La$_{2}$ScFeO$_{6}$ (P-6m2)
functional: GGA-PBE
remark: not the ground state
cell parameter a: 3.815 angstrom
lattice parameter c: 11.77 angstrom
theoretical density: 5.313 g cm⁻³
mean nearest-neighbour distance: 2.083 angstrom
closest atom–atom distance: 1.839 angstrom

ScInN$_{2}$ (R-3m)
functional: GGA-PBEsol
cell parameter a: 3.252 angstrom
lattice parameter c: 15.57 angstrom

InGa$_{5}$N$_{6}$ (Cm)
functional: GGA-PBEsol
cell parameter a: 16.90 angstrom
lattice constant b: 3.233 angstrom
lattice parameter c: 5.272 angstrom
theoretical density: 6.314 g cm⁻³
mean nearest-neighbour distance: 1.956 angstrom
∠(a, c) of the conventional cell: 90.10 °

CuCrF$_{4}$ (Cmmm)
functional: GGA-PBE
cell parameter a: 6.747 angstrom
lattice constant b: 7.336 angstrom
lattice parameter c: 3.105 angstrom
theoretical density: 4.139 g cm⁻³
mean nearest-neighbour distance: 1.988 angstrom
closest atom–atom distance: 1.942 angstrom

AlAsS2Se2 (P-4)
functional: PBE+D3(BJ)
cell parameter a: 6.108 angstrom
lattice parameter c: 8.366 angstrom

SrPbTi$_{2}$O$_{6}$ (Pmm2), N dopant on an O site ($\mathrm{N_{O}}$) (site 4 of 4), 16.7% N-doped
functional: GGA-PBE
cell parameter a: 3.755 angstrom
lattice constant b: 7.672 angstrom
lattice parameter c: 4.940 angstrom
average nearest-neighbor distance at the 2-coordinate dopant site: 1.975 angstrom
relative variation of the volume per atom: 2.391 %

SnSi$_{2}$Ge$_{3}$ (I-4m2)
functional: GGA-PBEsol
cell parameter a: 4.045 angstrom
lattice parameter c: 17.29 angstrom

Ga$_{3}$Al$_{3}$P$_{4}$Sb$_{2}$ (Pmm2), Sn dopant on a Sb site ($\mathrm{Sn_{Sb}}$) (next to 4 Ga), 1 in every 4 substituted
functional: GGA-PBEsol
cell parameter a: 3.915 angstrom
lattice constant b: 12.09 angstrom
lattice parameter c: 5.767 angstrom
average nearest-neighbor distance at the 4-coordinate dopant site: 2.599 angstrom
relative variation of the volume per atom: -0.271 %

alpha-quartz GeO2 (P3121), F substituting for O, 1 in 18
functional: GGA-PBEsol
cell parameter a: 5.028 angstrom
lattice parameter c: 5.740 angstrom
average nearest-neighbor distance at the 2-coordinate dopant site: 1.937 angstrom
relative variation of the volume per atom: 2.841 %

WSi2, (001) film, about 12 Å thick
functional: GGA-PBEsol
cell parameter a: 3.202 angstrom
mean nearest-neighbour distance: 2.563 angstrom
thickness between the outermost atoms: 10.29 angstrom

NaLiPd$_{6}$ (C2/m), Pt dopant on a Pd site ($\mathrm{Pt_{Pd}}$) (next to 3 Li, 1 Na and 8 Pd), 4.17% Pt doping, +2% biaxial strain in the (001) plane ({101} in the parent tetragonal cell)
functional: GGA-PBEsol
cell parameter a: 8.940 angstrom
lattice constant b: 3.932 angstrom
lattice parameter c: 7.531 angstrom
average nearest-neighbor distance at the 12-coordinate dopant site: 2.739 angstrom
relative variation of the volume per atom: 0.130 %

Na2Cu4S3 (C2/m), As substituting for S (site 1 of 3), 16.7% As
functional: GGA-PBEsol
cell parameter a: 16.05 angstrom
lattice constant b: 3.748 angstrom
lattice parameter c: 10.29 angstrom
average nearest-neighbor distance at the 3-coordinate dopant site: 2.318 angstrom
relative variation of the volume per atom: 2.350 %

Ta$_{3}$B$_{4}$ (Immm), Zr dopant on a Ta site ($\mathrm{Zr_{Ta}}$) (12-fold site), 1 in every 15 substituted
functional: GGA-PBEsol
cell parameter a: 3.129 angstrom
lattice constant b: 3.290 angstrom
lattice parameter c: 14.00 angstrom
average nearest-neighbor distance at the 12-coordinate dopant site: 2.476 angstrom
relative variation of the volume per atom: 0.800 %

3R-tantalum(IV) sulfide (R3m)
functional: PBE+D3(BJ)
cell parameter a: 3.300 angstrom
lattice parameter c: 17.85 angstrom
theoretical density: 7.253 g cm⁻³
mean nearest-neighbour distance: 2.468 angstrom
average interlayer spacing: 5.949 angstrom
measured: a = 3.32, c = 17.94 Å (3-layer polytype, powder X-ray diffraction); TaS2 (phase not stated): density 6.86 g/cm³

Li$_{2}$CaSi (P4/mmm)
functional: GGA-PBE
cell parameter a: 3.552 angstrom
lattice parameter c: 6.616 angstrom
theoretical density: 1.632 g cm⁻³
mean nearest-neighbour distance: 2.747 angstrom
closest atom–atom distance: 2.465 angstrom

In$_{6}$Ga$_{2}$Se$_{5}$S$_{3}$ (Pm), Br dopant on a Se site ($\mathrm{Br_{Se}}$) (site 1 of 5), 10% Br-doped
functional: PBE+D3(BJ)
cell parameter a: 6.786 angstrom
lattice constant b: 3.922 angstrom
lattice parameter c: 16.37 angstrom
average nearest-neighbor distance at the 3-coordinate dopant site: 2.776 angstrom
relative variation of the volume per atom: 1.075 %

Ga$_{2}$AlP$_{3}$ (C222), Si dopant on a Ga site ($\mathrm{Si_{Ga}}$) (site 1 of 3), 1 in every 8 substituted
functional: GGA-PBE
cell parameter a: 5.538 angstrom
lattice constant b: 16.17 angstrom
lattice parameter c: 5.538 angstrom
average nearest-neighbor distance at the 4-coordinate dopant site: 2.298 angstrom
relative variation of the volume per atom: -0.883 %

GaAlAs$_{2}$ (Cm)
functional: r2SCAN meta-GGA
cell parameter a: 14.88 angstrom
lattice constant b: 4.003 angstrom
lattice parameter c: 6.923 angstrom
theoretical density: 4.484 g cm⁻³
mean nearest-neighbour distance: 2.453 angstrom
∠(a, c) of the conventional cell: 117.7 °

PdNi$_{5}$ (C2/m)
functional: GGA-PBEsol
cell parameter a: 8.284 angstrom
lattice constant b: 2.541 angstrom
lattice parameter c: 7.015 angstrom

MoSeTe (P-6m2), Sb dopant on a Mo site ($\mathrm{Sb_{Mo}}$) (next to 6 Te), 1 in every 8 substituted
functional: rev-vdW-DF2
cell parameter a: 3.447 angstrom
lattice parameter c: 14.13 angstrom
average nearest-neighbor distance at the 6-coordinate dopant site: 2.979 angstrom
relative variation of the volume per atom: 4.834 %

GaAl (Cmmm)
functional: GGA-PBEsol
cell parameter a: 8.104 angstrom
lattice constant b: 11.51 angstrom
lattice parameter c: 2.906 angstrom
theoretical density: 4.738 g cm⁻³
mean nearest-neighbour distance: 2.857 angstrom
closest atom–atom distance: 2.839 angstrom

Sn$_{2}$S$_{3}$Se (P3m1), N dopant on a S site ($\mathrm{N_{S}}$) (site 6 of 6), 1 in every 18 substituted
functional: PBE+D3(BJ)
cell parameter a: 3.697 angstrom
lattice parameter c: 23.37 angstrom
average nearest-neighbor distance at the 3-coordinate dopant site: 2.217 angstrom
relative variation of the volume per atom: -1.137 %

Ge5SiN8 (Pm), Ga substituting for Ge (site 5 of 5), 1 in 10
functional: GGA-PBE
cell parameter a: 8.084 angstrom
lattice constant b: 3.082 angstrom
lattice parameter c: 8.105 angstrom
average nearest-neighbor distance at the 4-coordinate dopant site: 1.889 angstrom
relative variation of the volume per atom: 0.962 %

Ge$_{2}$Sn (P3m1)
functional: GGA-PBE
cell parameter a: 4.265 angstrom
lattice parameter c: 21.23 angstrom

Y$_{2}$Sc$_{5}$InN$_{8}$ (Cmmm), Zr dopant on an Y site ($\mathrm{Zr_{Y}}$) (site 2 of 2), 25% Zr-doped
functional: r2SCAN meta-GGA
cell parameter a: 6.543 angstrom
lattice constant b: 9.198 angstrom
lattice parameter c: 6.532 angstrom
average nearest-neighbor distance at the 6-coordinate dopant site: 2.232 angstrom
relative variation of the volume per atom: -1.563 %

InAlP$_{2}$ (I-4m2), Zn dopant on an Al site ($\mathrm{Zn_{Al}}$), 1 in every 8 substituted
functional: GGA-PBE
cell parameter a: 8.075 angstrom
lattice parameter c: 11.51 angstrom
average nearest-neighbor distance at the 4-coordinate dopant site: 2.428 angstrom
relative variation of the volume per atom: -0.240 %

zirconium diarsenide (Pnma)
functional: GGA-PBEsol
cell parameter a: 6.760 angstrom
lattice constant b: 3.663 angstrom
lattice parameter c: 9.009 angstrom
theoretical density: 7.177 g cm⁻³
mean nearest-neighbour distance: 2.708 angstrom
closest atom–atom distance: 2.576 angstrom
measured: a = 6.802, b = 3.689, c = 9.031 Å (orthorhombic Pnma, Pnma setting, powder X-ray diffraction, on the paper's own axes)

MgZnSe$_{2}$ (R-3m), Ga dopant on a Zn site ($\mathrm{Ga_{Zn}}$), 1 in every 7 substituted
functional: r2SCAN meta-GGA
cell parameter a: 3.823 angstrom
lattice parameter c: 18.75 angstrom
average nearest-neighbor distance at the 6-coordinate dopant site: 2.685 angstrom
relative variation of the volume per atom: 0.720 %

ScInO$_{3}$ (R32)
functional: GGA-PBE
cell parameter a: 5.457 angstrom
lattice parameter c: 14.65 angstrom

Sr2Sc2CAs2 (P-6m2), N substituting for C, 1 in 4
functional: r2SCAN meta-GGA
cell parameter a: 4.043 angstrom
lattice parameter c: 12.58 angstrom
average nearest-neighbor distance at the 3-coordinate dopant site: 2.289 angstrom
relative variation of the volume per atom: -0.777 %

MoPt2Si3 (Pmc21)
functional: GGA-PBE
cell parameter a: 3.507 angstrom
lattice constant b: 9.252 angstrom
lattice parameter c: 5.531 angstrom
measured: a = 3.484, b = 9.151, c = 5.482 Å (293 K, diffraction, on the paper's own axes)

Mo$_{2}$SeTe$_{3}$ (P3m1), As dopant on a Te site ($\mathrm{As_{Te}}$) (site 1 of 3), 1 in every 12 substituted
functional: rev-vdW-DF2
cell parameter a: 3.476 angstrom
lattice parameter c: 13.46 angstrom
average nearest-neighbor distance at the 3-coordinate dopant site: 2.586 angstrom
relative variation of the volume per atom: -2.436 %